Calculated properties

| Formula | Symmetry | System | Theory | Remark | Result | observed |
|---|---|---|---|---|---|---|
| Zr2GeAsTe2 | P-4m2 | - | rev-vdW-DF2 | - | lattice constant a 3.912 Å; lattice constant c 8.615 Å; density 7.370 g/cm³; mean distance to the nearest neighbour 2.875 Å; mean distance from Ge to its 8 nearest neighbours 2.814 Å | - |
| BaZn2Ga6 | P4/mmm | Li_Ga (10-fold site), substituted fraction x = 1/24 | r2SCAN meta-GGA | - | lattice constant a 4.775 Å; lattice constant c 7.883 Å; mean distance from the doped site to its 10 nearest neighbours 2.757 Å; change in volume per atom -1.197 % | - |
| V3B2 | P4/mbm | - | r2SCAN meta-GGA | - | lattice constant a 5.701 Å; lattice constant c 3.007 Å | a = 5.746, c = 3.032 Å |
| Pd3Au3Ag | P63/m | - | r2SCAN meta-GGA | - | lattice constant a 7.502 Å; lattice constant c 4.703 Å; density 14.75 g/cm³; mean distance to the nearest neighbour 2.787 Å; shortest distance between two atoms 2.782 Å | - |
| MgCd2Zn4S7 | Cm | As_S (site 6 of 7), substituted fraction x = 1/14 | r2SCAN meta-GGA | - | lattice constant a 28.45 Å; lattice constant b 3.869 Å; lattice constant c 5.635 Å; mean distance from the doped site to its 4 nearest neighbours 2.544 Å; change in volume per atom 0.899 % | - |
| Cu2MoCl6 | R-3 | - | r²SCAN+D3(BJ) | - | lattice constant a 6.203 Å; lattice constant c 17.37 Å; density 3.750 g/cm³; mean distance to the nearest neighbour 2.233 Å; mean spacing of the layers 5.790 Å | - |
| Zr3Pd2In | P4/mmm | Pb_In, substituted fraction x = 1/4 | r2SCAN meta-GGA | - | lattice constant a 3.234 Å; lattice constant c 11.41 Å; mean distance from the doped site to its 12 nearest neighbours 3.185 Å | - |
| Mn3Fe2Co | - | (010) film, about 8 Å thick (on the ordered crystal's own axes) | GGA-PBEsol | doubtful | lattice constant a 2.726 Å; lattice constant b 11.93 Å; mean distance to the nearest neighbour 2.338 Å; height between the outermost atoms 6.372 Å | - |
| NaBC | P6_3/mmc | - | HSE06 hybrid DFT | - | lattice constant a 2.799 Å; lattice constant c 8.355 Å; density 2.685 g/cm³; mean distance to the nearest neighbour 1.957 Å; shortest distance between two atoms 1.616 Å | - |
| Ba5As2 | P-1 | - | r2SCAN meta-GGA | - | lattice constant a 7.725 Å; lattice constant b 8.782 Å; lattice constant c 9.711 Å | - |
| Ag2CdO4 | C2/c | Zn_Cd, substituted fraction x = 1/4 | HSE06 hybrid DFT | - | lattice constant a 5.832 Å; lattice constant c 10.08 Å; mean distance from the doped site to its 8 nearest neighbours 2.396 Å; change in volume per atom -1.541 % | - |
| Ca2CoSi2O7 | P-421m | In substituting for Co, 1 in 4 | r2SCAN meta-GGA | - | lattice constant a 7.921 Å; lattice constant c 5.017 Å; mean distance from the doped site to its 4 nearest neighbours 2.191 Å; change in volume per atom 3.017 % | - |
| ordered Sn1.5Si1.5N4 | C2 | Al_Si (site 2 of 2), substituted fraction x = 1/6 | r2SCAN meta-GGA | - | lattice constant a 9.736 Å; lattice constant b 7.081 Å; lattice constant c 6.768 Å; mean distance from the doped site to its 4 nearest neighbours 1.928 Å; change in volume per atom 1.131 % | - |
| orthorhombic MnAl6 | - | Ga_Mn, substituted fraction x = 1/4 | r2SCAN meta-GGA | - | lattice constant a 7.478 Å; lattice constant b 6.566 Å; lattice constant c 8.757 Å; mean distance from the doped site to its 10 nearest neighbours 2.692 Å; change in volume per atom 2.765 % | - |
| Ag2B2S3Se | C2 | As substituting for S (site 2 of 2), 1 in 12 | r2SCAN meta-GGA | - | lattice constant a 10.15 Å; lattice constant b 5.476 Å; lattice constant c 5.693 Å; mean distance from the doped site to its 2 nearest neighbours 2.081 Å; change in volume per atom 1.036 % | - |
| Al4CO4 | Cmc21 | - | HSE06 hybrid DFT | - | lattice constant a 5.733 Å; lattice constant b 8.552 Å; lattice constant c 9.097 Å | a = 5.76, b = 8.537, c = 9.121 Å (diffraction, on the paper's own axes) |
| K2CdGeO4 | I-4 | In substituting for Ge, 1 in 4 | r2SCAN meta-GGA | - | lattice constant a 5.993 Å; lattice constant c 7.524 Å; mean distance from the doped site to its 4 nearest neighbours 2.028 Å; change in volume per atom 1.929 % | - |
| SrAu3Ag2 | P6/mmm | Li_Au, substituted fraction x = 1/18 | r2SCAN meta-GGA | - | lattice constant a 5.665 Å; lattice constant c 4.585 Å; mean distance from the doped site to its 8 nearest neighbours 2.743 Å; change in volume per atom -0.349 % | - |
| VNi2Si3 | R3m | - | r2SCAN meta-GGA | - | lattice constant a 3.766 Å; lattice constant c 19.32 Å | - |
| Hf5Te4 | I4/m | Pt substituting for Hf (12-fold site), 6.67% Pt | r2SCAN meta-GGA | - | lattice constant a 10.70 Å; lattice constant c 3.767 Å; mean distance from the doped site to its 12 nearest neighbours 3.079 Å; change in volume per atom -0.979 % | - |
| Hf3Ti2Ge3 | P6_3/mcm | Bi_Ge, substituted fraction x = 1/12 | r2SCAN meta-GGA | - | lattice constant a 7.853 Å; lattice constant c 5.361 Å; mean distance from the doped site to its 11 nearest neighbours 2.930 Å; change in volume per atom 1.885 % | - |
| YAgZrS4 | Imma | Cl_S (next to 1 Ag, 2 Y and 1 Zr), substituted fraction x = 1/16 | r2SCAN meta-GGA | - | lattice constant a 7.511 Å; lattice constant b 7.978 Å; lattice constant c 11.05 Å; mean distance from the doped site to its 4 nearest neighbours 2.846 Å; change in volume per atom -0.065 % | - |
| SnGe5Se5Te | P3m1 | - | r2SCAN meta-GGA | - | lattice constant a 4.009 Å; lattice constant c 21.73 Å | - |
| LiAg3Br4 | I-42m | - | r2SCAN meta-GGA | - | lattice constant a 6.146 Å; lattice constant c 12.22 Å | - |